Computed values

NaSCN (111) in Pnma was studied in r²SCAN+rVV10, where its surface energy per unit area equals 0.25 J m-2.
NiTiTeO6 in No. 146 was studied in r²SCAN+U, where its heat of formation equals -1.84 eV per atom.
IrGe in Pnma was studied in derived from r²SCAN and from the RPA on formation and cohesion (on r²SCAN's orbitals), where its abs(ΔE$_f$(RPA) − ΔE$_f$(DFT)) equals 0.015 eV per atom.
Within r2SCAN meta-GGA, Tl$_7$Pr in Fm-3m (without spin polarization) is found to have a mass density of 11.24 g/cm³ and a DOS(E$_F$) of 0.476 per eV per atom.
Within r2SCAN meta-GGA, Eu3Pd3ZnAs4 in Pmmm is found to have a net magnetization of 0.00 μB per atom.
spinel Ni$_2$GeO$_4$ was studied in HSE06 hybrid DFT, where its HSE06 Young's modulus equals 241 GPa, its modulus of rigidity from HSE06 equals 92 GPa and its bulk modulus equals 206.5 GPa. When it is measured, the bulk modulus is 203 GPa.
Within r2SCAN meta-GGA, ZrCrCuSe$_4$ in P4$_1$22 is found to have a bulk modulus B$_0$ of 76 GPa.
Cu$_2$CaS$_2$ in P-3m1 was studied in HSE06 hybrid DFT, where its computed direct band gap equals 2.42 eV.
ZrSrF$_6$ in Cmme was studied in r2SCAN meta-GGA, where its heat of formation equals -4.16 eV per atom.
Al$_2$CaO$_4$ in C222$_1$ was studied in r2SCAN meta-GGA, where its V/N equals 12.9 Å³/atom. In experiments on Al2CaO4 (P21/c), the volume is 12.76 Å³/atom (diffraction).
microcline AlKSi$_3$O$_8$ was studied in r2SCAN meta-GGA, where its heat of formation equals -3.05 eV per atom. In experiments on AlKSi3O8 (P-1), the formation enthalpy is -3970.8 kJ/mol (microcline, 298 K, from the elements, adjusted for consistency with phase equilibria).
Within r2SCAN meta-GGA, wurtzite-derived Mg2SbN3 in Cmc21 is found to have a mass density of 4.35 g/cm³, an energy above the convex hull of competing phases of -14 meV atom⁻¹ and a cohesive energy (E$_{coh}$) of 3.92 eV per atom.
NaCeSe2 in R-3m was studied in r²SCAN+rVV10, where its V/N equals 27.4 Å³/atom.
Ti$_2$CN in R-3m was studied in r2SCAN meta-GGA, where its bulk modulus B$_0$ equals 281 GPa.
Within spin-polarised G0W0 from HSE06, B1 MnO is found to have a separation between the conduction band edge and the lowest unoccupied d level in G₀W₀ starting from HSE06 of 2.02 eV.
Within r2SCAN meta-GGA, zabuyelite (Li2CO3) in C2/c is found to have a bulk modulus B$_0$ of 60 GPa. In the lab, it shows a bulk modulus of 31.5 GPa (powder, high-pressure neutron diffraction).